Within AM05, spinel ZnCr2S4 (space group Fd-3m) is found to have a mean atomic volume of 17.1 Å³/atom. In experiments on it, the volume is 17.72 Å³/atom (diffraction).
Within optB88-vdW, cubic mercury telluride (space group F-43m) is found to have a mean atomic volume of 36.4 Å³/atom. Experiment gives HgTe (F-43m) a volume of 33.70 Å³/atom (diffraction).